NbAs2 [C2/m] by r2SCAN meta-GGA -> cell volume per atom 18.2 Å3/atom; vs expt.: volume 18.01 Å³/atom (295 K, diffraction)
2H-tungsten(IV) selenide [No. 194], (Re_W + O_Se) complex by r2SCAN meta-GGA -> E(0/+) - E_VBM 0.80 eV, E(−/0) - E_VBM 1.22 eV
CaGe2O5 [P-1], Tb on Ca's site by r²SCAN with HSE06 band edges (remark: 4f levels left out) -> E(0/+) - E_VBM 4.58 eV, E_CBM - E(0/+) 0.04 eV
Ba2Sc2(B2O5)(BO3)2 [C2/c], interstitial H by HSE06 hybrid DFT -> E(−/+) - E_VBM 3.54 eV, E_CBM - E(−/+) 1.78 eV